Comparing methods with experiment: electron-phonon coupling

fluorite-type AuGa2. Calculations give 0.52 with linear response in PBEsol, 0.517 with PBEsol and 0.57 with r2SCAN. Measurements give 0.442 (fluorite, single crystal, by McMillan's formula, from measured Tc, assuming mu* = 0.1).

CuRh2Se4 (Fd-3m). Calculations give 0.83 with r2SCAN. Experiment gives 0.64 (cubic spinel, ceramic, by McMillan's formula, specific heat and Tc).

KC8 (Fddd). Calculations give 0.43 with r2SCAN. In the lab it is 0.3 (by McMillan's formula, mu* = 0.1 assumed).

LaNiSi (I41md). Calculations give 0.77 with r2SCAN and 0.67 with linear response in PBEsol. In the lab it is 0.48 (polycrystal, by McMillan's formula, from Tc and the calorimetric Debye temperature).

Ta2Se (P4/nmm). Calculations give 0.7 with PBEsol + spin-orbit coupling, 1.12 with r2SCAN and 0.98 with PBEsol. Measurements give 0.61 (layered tetragonal, tP6, ceramic, by McMillan's formula, heat capacity with McMillan equation).

hcp Zn. Calculations give 0.441 with r2SCAN and 0.39 with PBEsol. Measurements give 0.38 (hcp) and 0.37.

hcp Ru. Calculations give 0.47 with linear response in r2SCAN. In the lab it is 0.38 (by McMillan's formula, from Tc and Debye temperature with mu* = 0.13), 0.47 (hcp) and 0.41 (by McMillan's formula, from Tc with mu* = 0.13).

Mo2C (Pbcn). Calculations give 0.69 with linear response in r2SCAN and 0.69 with r2SCAN. Measurements give 0.51 (polycrystal, by McMillan's formula, inverted McMillan formula).